Computed values

tetragonal K₂Zn₂O(SO₄)₂ (I4) by r2SCAN+rVV10 -> volume 15.4 Å³/atom
trigonal RbInW₂O₈ (P-3m1) by HSE06 -> electronic permittivity 2.61, lowest optical vibration at Γ 39 cm⁻¹, highest vibration at Γ, with the longitudinal shift 1037 cm⁻¹
PaN2 (Fm-3m) by PBEsol with the coupling to phonons -> Sommerfeld coefficient γ 10.47 mJ/(mol K²)
NaTi2(AsO4)3 (R-3c) by r2SCAN with independent particles and HSE06's gap, where absorption reaches 1 per μm (remark: 0.38 eV above the gap) -> photon energy at which absorption reaches 1 per μm 4.71 eV
orthorhombic ordered Ba₀.₅Ca₀.₅Au (Pmmn) by PBEsol -> resistivity at 300 K of a square wire 8 nm wide 26.0 μΩ cm
monoclinic TlCaSbTe₃ (C2/m) by HSE06 -> computed least direct gap 0.95 eV
Mg2PbP2 (P-3m1) by r2SCAN -> computed band gap 0.74 eV
tetragonal LuZnPO (P4/nmm), temperature: 300 by Boltzmann equation in PET-MAD (on a structure that the potential relaxed and DFT didn't) -> mean lattice thermal conductivity at 300 K by the Boltzmann equation in a learned potential 6.40 W/(m K), lattice thermal conductivity in its best direction at 300 K by the Boltzmann equation in a learned potential 8.50 W/(m K), lattice thermal conductivity in its worst direction at 300 K by the Boltzmann equation in a learned potential 2.20 W/(m K), ratio of the best direction's lattice thermal conductivity to the worst's at 300 K by the Boltzmann equation in a learned potential 3.90, mean lattice thermal conductivity with one isotope of each element at 300 K by the Boltzmann equation in a learned potential 6.50 W/(m K), mean width of the phonons, as a share of their frequency, at 300 K by the Boltzmann equation in a learned potential 2.0 %
monoclinic MgZn₃Ti₂O₈ (Cc) by r2SCAN -> volume 10.7 Å³/atom
MgC2O4 (P21/c) by r2SCAN+rVV10 -> formation energy -1.81 eV/atom; vs measured: MgC2O4 (phase not stated): formation enthalpy -1269 kJ/mol (298 K)
orthorhombic Ba₃N₄ (Immm) by r2SCAN+rVV10 -> formation energy -0.68 eV/atom
tetragonal BaLa₂S₄ (I-42d) by r2SCAN -> static dielectric constant 21.6
hexagonal LaHSe (P6₃/mmc) by PBEsol, with HSE06's band energies -> hole mobility in the basal plane, where the crystal is tetragonal, trigonal or hexagonal 86 cm²/(V s), acoustic phonons' share of the holes' resistance, to the nearest 5% 0.0 %
trigonal Pt₂In₃ (P-3m1) by r2SCAN+rVV10 -> formation energy -0.59 eV/atom
beta-gold monoselenide by rev-vdW-DF2 -> density 9.80 g/cm³, energy above competing phases -29 meV/atom, states at Fermi level 0.12 per eV per atom
cubic LiRu₂As (Fm-3m) by r2SCAN -> volume 12.5 Å³/atom
ZrOSe (Pnma) by a learned potential, on a structure that the potential relaxed and DFT didn't -> volume by a learned potential, on a structure that it relaxed and DFT didn't 17.97 Å³ per atom, formation energy by a learned potential, on a structure that it relaxed and DFT didn't -2.620 eV per atom, energy above rivals by a learned potential, on a structure that it relaxed and DFT didn't 48 meV per atom
hexagonal NbFeB (P-62m) by PBEsol -> volume 10.7 Å³/atom; vs measured: volume 11.22 Å³/atom (diffraction)
Mg2HgTe3 (Imm2) by r2SCAN+rVV10 -> computed Kane energy of the transition across the least direct gap 3.86 eV, computed height of the onset of absorption above the band gap 0.08 eV
cubic Ca₃Rh₄Sn₄ (I-43m) by linear response in PBEsol -> electron-phonon coupling λ 0.32
HoTaO4 (P2/c) by r2SCAN -> formation energy -3.59 eV/atom
rhombohedral InAlSiO₄ (R3c) by r2SCAN -> net magnetic moment 0.00 μB/atom
tetragonal Li₂Hg₂Al (I4mm), wavelength: 350, thickness: 10 by PBEsol, from the optical spectrum -> plasma energy of the free electrons 6.83 eV
ThCo2B2 (I4/mmm) by r2SCAN -> density 9.80 g/cm³, energy above competing phases -57 meV/atom, cohesive energy 6.03 eV/atom, states at Fermi level 0.33 per eV per atom